Computed values

According to GGA-PBEsol, a sheet of GeBiSbTe4 has a hole effective mass m$_{h}$* harmonically averaged over directions of 0.377 m₀.

At the GGA-PBEsol level, BaCaTi2O6 [Pm] (at 8 GPa) shows a hole effective mass m$_{h}$* harmonically averaged over directions of 1.136 m₀.

At the DFT-LDA level, ordered Mg$_{0.5}$Zn$_{0.5}$Te [P$\bar{4}$m2] shows a hole effective mass m$_{h}$* harmonically averaged over directions of 0.257 m₀.

According to PBEsol+D3, I$_{6}$PbSn [R3] (-1.6% uniaxial strain parallel to [11$\bar{2}$0]) has a hole effective mass m$_{h}$* harmonically averaged over directions of 1.020 m₀.

According to GGA-PBE, ordered ZrS$_{1.25}$Se$_{0.75}$ [Pm] has a hole effective mass m$_{h}$* harmonically averaged over directions of 0.383 m₀.

According to r²SCAN, SnSiC2 [P3m1] (-3% uniaxial strain along [0001], other dimensions held) has a hole effective mass m$_{h}$* harmonically averaged over directions of 0.505 m₀.

According to GGA-PBE, O$_{12}$Sb$_{4}$Si$_{3}$ [I$\bar{4}$3d] has a hole effective mass m$_{h}$* harmonically averaged over directions of 2.027 m₀.

At the PBE+D4 level, Cs$_{2}$F$_{2}$GaH$_{4}$Li [C2/m] (+2% axial strain along [001] at fixed cross-section) shows a hole effective mass m$_{h}$* harmonically averaged over directions of 1.032 m₀.

According to r²SCAN, GaO$_{4}$ScZn [R3m] (remark: doubtful) has a hole effective mass m$_{h}$* harmonically averaged over directions of 1.364 m₀.

At the MS2 level, WS2 [P63/mmc] (+1.2% biaxial strain in the (0001) plane) shows a hole effective mass m$_{h}$* harmonically averaged over directions of 0.578 m₀. Measurements on WS2 (single layer, P63/mmc) find a hole mass of 0.4 m_e (monolayer, film, 110 K, ARPES).

At the r²SCAN level, MgO$_{3}$Zn$_{2}$ [P3m1] (remark: doubtful) shows a hole effective mass m$_{h}$* harmonically averaged over directions of 0.732 m₀.

According to GGA-PBEsol, an isolated sheet of AlN has a hole effective mass m$_{h}$* harmonically averaged over directions of 1.463 m₀.

According to GGA-PBEsol, cubic CsPbBr3 [Pm-3m] has a hole effective mass m$_{h}$* harmonically averaged over directions of 0.134 m₀. In experiments on CsPbBr3 (Pnma), the hole mass is 0.24 m_e (single crystal, angle-resolved photoelectron spectroscopy).

According to DFT-LDA, InN$_{4}$Sc$_{2}$Y [I$\bar{4}$m2] has a hole effective mass m$_{h}$* harmonically averaged over directions of 0.325 m₀, a VRH shear modulus G of 132.2 GPa, an E$_{VRH}$ of 324.4 GPa, a C$_{11}$ of 361.5 GPa and a C$_{12}$ of 112.2 GPa.

According to GGA-PBEsol, tetragonal O$_{3}$PbTi (at 16 GPa) has a hole effective mass m$_{h}$* harmonically averaged over directions of 0.404 m₀.

According to GLLB-SC, MgZnSSe [Pmm2] (+2% uniaxial strain along [001], other dimensions held) has a hole effective mass m$_{h}$* harmonically averaged over directions of 0.507 m₀.

According to GGA-PBEsol, Lu$_{2}$O$_{6}$ScY [R3] (-0.5% isotropic strain within the (11$\bar{2}$0) plane) (remark: doubtful) has a hole effective mass m$_{h}$* harmonically averaged over directions of 1.206 m₀.

At the GGA-PBE level, NaAlSi2N4 [I-4] shows a hole effective mass m$_{h}$* harmonically averaged over directions of 2.518 m₀.

According to PBE+D3(BJ), jadeite (AlNaO$_{6}$Si$_{2}$) [C2/c] has a hole effective mass m$_{h}$* harmonically averaged over directions of 2.691 m₀.

At the GGA-PBEsol level, AlInMgO$_{4}$ [R3m] shows a hole effective mass m$_{h}$* harmonically averaged over directions of 2.598 m₀.

At the r²SCAN level, ordered Ga$_{0.8}$Al$_{0.2}$P [R3m] shows a hole effective mass m$_{h}$* harmonically averaged over directions of 0.245 m₀.

At the GGA-PBE level, Cu$_{2}$InO$_{4}$Sc [P2/m] (-0.5% isotropic strain within the (001) plane) (remark: doubtful) shows a hole effective mass m$_{h}$* harmonically averaged over directions of 3.633 m₀.

At the PBE+D3(BJ) level, Janus SSeSn (+1.5% isotropic strain within the (0001) plane) (remark: doubtful) shows a hole effective mass m$_{h}$* harmonically averaged over directions of 0.497 m₀.

According to GGA-PBE, O$_{6}$SnSr$_{2}$Zr [P4/m] has a hole effective mass m$_{h}$* harmonically averaged over directions of 1.155 m₀.

According to GGA-PBE, ordered In$_{0.25}$Ga$_{0.75}$P [R3m] (+1.6% isotropic strain within the (11$\bar{2}$0) plane) has a hole effective mass m$_{h}$* harmonically averaged over directions of 0.213 m₀.

At the GGA-PBE level, LuO$_{3}$Y [P3m1] (-2% isotropic strain within the (0001) plane) shows a hole effective mass m$_{h}$* harmonically averaged over directions of 0.897 m₀, an energy difference ΔE with respect to the unstrained lattice of 10.19 meV/atom and a mean in-plane stress σ$_{∥}$ (positive = tensile) of -6.014 GPa.

According to r²SCAN, Cd$_{2}$MgTe$_{4}$Zn [Pm] (at 6 GPa) has a hole effective mass m$_{h}$* harmonically averaged over directions of 0.291 m₀.

At the r²SCAN level, Hf$_{3}$N$_{8}$Pb$_{3}$ [Imm2] (remark: doubtful: the gap is so narrow that the bands may be inverted) shows a hole effective mass m$_{h}$* harmonically averaged over directions of 0.475 m₀.

At the GGA-PBE level, cubic double perovskite Ba$_{2}$BiO$_{6}$Sb (+2.4% isotropic strain within the (001) plane) shows a hole effective mass m$_{h}$* harmonically averaged over directions of 0.657 m₀, an energy difference ΔE with respect to the unstrained lattice of 13.41 meV/atom and a mean in-plane stress σ$_{∥}$ (positive = tensile) of 5.476 GPa.

At the AM05 level, KO$_{6}$Si$_{2}$Y [I$\bar{4}$2m] (remark: doubtful) shows a hole effective mass m$_{h}$* harmonically averaged over directions of 1.054 m₀.

According to PBE+D3(BJ), Ge3Sn3N8 [R-3m] (+2% biaxial strain in the (11-20) plane) has a hole effective mass m$_{h}$* harmonically averaged over directions of 0.754 m₀.

According to r²SCAN, cubic O$_{3}$SrTi (remark: doubtful) has a hole effective mass m$_{h}$* harmonically averaged over directions of 1.175 m₀.